Calculations on ordered Rb<sub>0.5</sub>Li<sub>0.5</sub>H (space group P4/mmm) with r²SCAN yield a formation energy of -0.06 eV per atom.

Calculations on B<sub>2</sub>NSb (space group P-6m2) with DFT-LDA yield a volume per atom of 14.7 Å³ per atom.

With PBE+U, we obtain for Ca2NdFe3O7 (space group No. 25) a cell parameter a of 3.685 Å, a unit-cell parameter b of 4.081 Å and a c of 23.37 Å.

With GGA-PBEsol, we obtain for MgAu<sub>2</sub>P (space group Cmcm) a volume per atom of 17.9 Å³ per atom.

When Si3N4 (P63/m) is measured, the electronic permittivity is 4. With GGA-PBEsol, we obtain for beta-Si3N4 (space group P63/m) (started as P63/m) a minimum optical phonon frequency ω<sub>min</sub> at the Γ point (imaginary modes negative) of 174.2 1/cm and a mean electronic dielectric constant ε<sub>∞</sub> of 4.307.

Calculations on Fe<sub>4</sub>Ni (space group R-3m) with GGA-PBEsol (remark: doubtful: it includes the strain energy of another functional's geometry) yield a formation energy of 0.13 eV per atom.

Calculations on Si7Ge3Sn4 (space group Imm2) (+1.5% uniaxial strain along [010]) with r²SCAN yield a volume per atom of 24.7 Å³ per atom.

With r²SCAN, we obtain for NaNbN<sub>2</sub> (space group R-3m) a theoretical band gap of 1.30 eV.